First-principles data

[DFT-PBEsol] ferroelectric NaNO2: longest distance from O to its first shell of neighbours = 1.267 Å
[r²SCAN+D3(BJ)] Al3InPAsSb2 in Amm2, cell parameters taken from Al3GaPAsSb2: calculated smallest direct gap = 0.945 eV
[optB88-vdW] Y2GaSb4 in P-4m2: volume = 28.3 Å³/atom
[DFT (LDA)] Cd2SiGeP4 in I-4: volume = 20.9 Å³/atom
[DFT-r2SCAN] BaAl2SiSe6 in P1: static dielectric constant = 12.7
[DFT-PBEsol] ZrPt in Pmma (remark: without LO-TO splitting): highest zone-center phonon = 198 cm-1
[DFT-r2SCAN] MgZn3SeSTe2 in Pm: mean distance from the Zn site to its 4 nearest neighbours = 2.539 Å
[rVV10] ZrIr2SSe5 in Cm: volume = 22.1 Å³/atom
[DFT-r2SCAN] Sr2Au3Si in Pmm2: lattice constant a = 4.160 Å, lattice constant b = 4.540 Å, lattice constant c = 7.888 Å, density = 8.853 g/cm³, mean distance to the nearest neighbour = 2.784 Å, mean distance from Si to its 3 nearest neighbours = 2.468 Å
[DFT-HSE06] Y2AuIn in P4/mmm: calculated band gap = 0.00 eV
[PET-MAD-S 1.6 (machine-learned potential)] PdSnF6 in R-3, +1.5% (0001) biaxial strain, out-of-plane dimension fixed: energy relative to the unstrained cell = 0.755 meV/atom, mean in-plane stress, positive in tension = 0.519 GPa
[DFT-r2SCAN] Sc2ZrTe4 in Cmmm (remark: without LO-TO splitting): highest zone-center phonon = 226 cm-1
[rev-vdW-DF2] VSnS3Se in Pm: magnetic moment = 0.13 μB/atom
[DFT-r2SCAN] Bi2TeS3 in P1: bulk modulus = 17 GPa
[r²SCAN+SOC] SrCa3Cu2 in P4mm: formation energy = 0.02 eV/atom
[SCAN] WC-type RuB, biaxial ε∥ = -1%, (10-10) plane: volume = 9.8 Å³/atom
[DFT-PBEsol] Sr2N2Cl in C2/c, biaxial ε∥ = -2%, (001) plane: volume = 18.7 Å³/atom
[r²SCAN+D4] Cd2AlBiO6 in R3 (remark: doubtful): mean electronic relative permittivity = 5.200, long-wavelength refractive index (mean over directions) = 2.280
[DFT-PBEsol] SnGe2C2 in Imm2: density of states within about 0.2 eV of the Fermi level = 0.295 states/eV per atom
[DFT-PBEsol] HfTi3C4 in Cmmm, cell parameters taken from NbTi3C4: resistivity at 300 K = 12.5 μΩ cm
[DFT-PBEsol] cubic CaSiO3 perovskite in Pm-3m, -1% [001] uniaxial strain: energy relative to the unstrained cell = 0.903 meV/atom, uniaxial stress, positive in tension = -2.980 GPa
[optB86b-vdW] Ti2CuHg in P4/mmm: density of states within about 0.4 eV of the Fermi level = 1.194 states/eV per atom
[DFT-PBEsol] BaSrCaAs2 in Cmc21: formation energy = -1.15 eV/atom
[DFT (LDA)] CsCl-type VRu, biaxial ε∥ = +1.5%, (110) plane: volume = 13.1 Å³/atom [measured: unstrained VRu (Pm-3m): volume = 13.50 Å³/atom (diffraction)]
[LAK] PbS2 in Pbcn (remark: doubtful: it includes the strain energy of another functional's geometry): formation energy = -0.45 eV/atom
[OFR2] Na2AuCoO4 in Cm, +1.5% (100) biaxial strain, out-of-plane dimension fixed: magnetic moment = 0.00 μB/atom
[SCAN] δ′-NbN, biaxial ε∥ = +0.5%, (11-20) plane: density of states within about 0.2 eV of the Fermi level = 0.187 states/eV per atom, mean Fermi velocity = 4.417 10⁵ m/s, energy relative to the unstrained cell = 0.918 meV/atom, mean in-plane stress, positive in tension = 3.354 GPa
[DFT-PBEsol] Au2ZnSiSe2Te2 in C2: mean distance from the Zn site to its 4 nearest neighbours = 2.579 Å
[DFT-r2SCAN] Ca3MgCu2 in P4/mmm, biaxial ε∥ = +0.5%, (100) plane (remark: without LO-TO splitting): highest zone-center phonon = 206 cm-1
[DFT-r2SCAN] Cd2Sn2AsP2Sb in C2: formation energy = -0.14 eV/atom
[DFT-PBEsol] InMoO4F in C2/m, at 1.5 GPa (remark: without LO-TO splitting): highest zone-center phonon = 984 cm-1
[DFT-HSE06] InGa2N2As in P3m1, biaxial ε∥ = +1.2%, (10-10) plane: calculated band gap = 0.00 eV